Benchmark for YI3 (R-3)

Lattice constant c
- calculated, PBE+D3(BJ): 20.66 Å
- calculated, HSE06+D3: 21.56 Å
- measured: 20.81 Å (trigonal)
- measured: 20.88 Å (BiI3 type)

Formation energy
- calculated, PBE+D3(BJ): -1.757 eV/atom
- calculated, SevenNet-l3i5+D3(BJ) (machine-learned potential): -1.744 eV/atom
- calculated, DFT-LDA: -1.806 eV/atom
- calculated, r2SCAN+D3(BJ): -1.924 eV/atom
- calculated, HSE06+D3: -1.607 eV/atom
- calculated, r2SCAN+rVV10: -1.624 eV/atom
- calculated, MACE-MPA-0+D3(BJ) (machine-learned potential): -1.782 eV/atom
- calculated, r2SCAN+D4: -1.642 eV/atom
- calculated, rev-vdW-DF2: -1.764 eV/atom
- calculated, SCAN+rVV10: -1.873 eV/atom
- measured: -580 kJ/mol, or -1.5 eV/atom (formation enthalpy, 298 K)
- measured: -598 kJ/mol, or -1.55 eV/atom (formation enthalpy, 298 K)
- measured: -147.4 kcal/mol, or -1.598 eV/atom (formation enthalpy, 298 K)
- measured: -143.2 kcal/mol, or -1.552 eV/atom (formation enthalpy, 298 K)

Cohesive energy
- calculated, r2SCAN+rVV10: 3.8 eV/atom
- calculated, diffusion Monte Carlo on cohesion (with LDA's fixed nodes): 3.82 eV/atom
- measured: 3.46 eV per atom (heats of formation)

Density
- calculated, r2SCAN+D4: 4.48 g/cm³
- calculated, HSE06+D3: 4.91 g/cm³
- calculated, r2SCAN+rVV10: 4.62 g/cm³
- calculated, PBE+D3(BJ): 4.733 g/cm³
- measured: 4.62 g/cm³ (trigonal)

Lattice constant a
- calculated, PBE+D3(BJ): 7.433 Å
- calculated, HSE06+D3: 7.586 Å
- measured: 7.505 Å (powder, Debye-Scherrer X-ray diffraction)
- measured: 7.486 Å (293 K, diffraction)
- measured: 7.503 Å (trigonal)

Volume
- calculated, SevenNet-l3i5+D3(BJ) (machine-learned potential): 40.55 Å³/atom
- calculated, SCAN+rVV10: 42.54 Å³/atom
- calculated, MACE-MPA-0+D3(BJ) (machine-learned potential): 41.51 Å³/atom
- calculated, rev-vdW-DF2: 42.13 Å³/atom
- calculated, HSE06+D3: 39.68 Å³/atom
- calculated, DFT-LDA: 38.62 Å³/atom
- calculated, r2SCAN+D4: 43.5 Å³/atom
- calculated, r2SCAN+rVV10: 42.17 Å³/atom
- calculated, PBE+D3(BJ): 41.19 Å³/atom
- calculated, r2SCAN+D3(BJ): 42.76 Å³/atom
- measured: 42.23 Å³/atom (293 K, diffraction)